Computed values

1. Mn₂PdAu in Fm3̄m: DFT-LDA (remark: not the ground state) average volume per atom 15 A^3/atom
2. PbSnSeTe in P4/mmm, +1.2% biaxial strain in the (001) plane: PET-OMat-S (machine-learned potential) energy relative to the unstrained structure 3.048 meV/atom, avg. in-plane stress (+ = tension) 1.240 GPa
3. CdSnO3 in C2/m: GGA-PBE theoretical energy band gap 0.6 eV; vs expt.: CdSnO3 (perovskite): band gap = 3.0 eV
4. CaF₂ in P4₂/mnm, +1.2% biaxial strain in the (001) plane: GW (G₀W₀@PBEsol) theoretical minimum direct energy gap 10.30 eV; vs expt.: unstrained CaF2 (Fm-3m): smallest direct gap = 12.1 eV (far-UV reflectance)
5. BeNi in Pm-3m, -1.6% biaxial strain in the (001) plane: GGA-PBEsol (remark: without LO-TO splitting) highest Γ-point phonon frequency 512 cm-1
6. AlN: DFT-LDA average volume per atom 10 A^3/atom; vs expt.: volume = 10.43 Å³/atom (diffraction)
7. VSnPtSe6 in P3m1, +1% biaxial strain in the (0001) plane: rev-vdW-DF2 DOS near E_F (about ±0.2 eV) 0.396 states/eV per atom, spin polarization near E_F 72.33 %, maximum spin magnetic moment on a single atom 1.477 μB, energy relative to the unstrained structure 1.726 meV/atom, avg. in-plane stress (+ = tension) 1.181 GPa
8. YAlP₂ in P3m1: GGA-PBE directional harmonic mean hole mass ⟨1/m_h*⟩⁻¹ 1.309 m₀, Hill-averaged shear modulus G_H 8.19 GPa, Hill-averaged Young's modulus 23.49 GPa, elastic stiffness constant C11 84.43 GPa, elastic stiffness constant C12 40.38 GPa
9. SnWO₅ in Pmn2₁, -2% biaxial strain in the (001) plane: SevenNet-0 (machine-learned potential) (remark: doubtful) energy relative to the unstrained structure 11.41 meV/atom, avg. in-plane stress (+ = tension) -6.692 GPa
10. HfSnO₄ in Cmmm, -0.8% biaxial strain in the (100) plane: GGA-PBE average volume per atom 13 A^3/atom
11. Sb₂Te₃, nanosheet, -3% biaxial strain in its plane: DFT-LDA (remark: without LO-TO splitting) highest Γ-point phonon frequency 190 cm-1
12. WVSe4 in P-6m2, -0.75% uniaxial strain along [1-100]: LAK net magnetic moment μ 0.2 Bohr magnetons per atom
13. ScBN₂ in P6̄m2: DFT-LDA average volume per atom 14 A^3/atom
14. 2H-CuGaO₂: GGA-PBE average volume per atom 12 A^3/atom; vs expt.: CuGaO2 (R-3m): volume = 11.32 Å³/atom (diffraction)
15. InGa2AlP4 in Pm, +1.5% biaxial strain in the (010) plane: DFT-LDA theoretical minimum direct energy gap 0.694 eV
16. CuAuBr₂ in P3m1: PET-MAD-S 1.6 (machine-learned potential) (remark: doubtful: it includes the strain energy of another functional's geometry) formation energy -0.2 eV/atom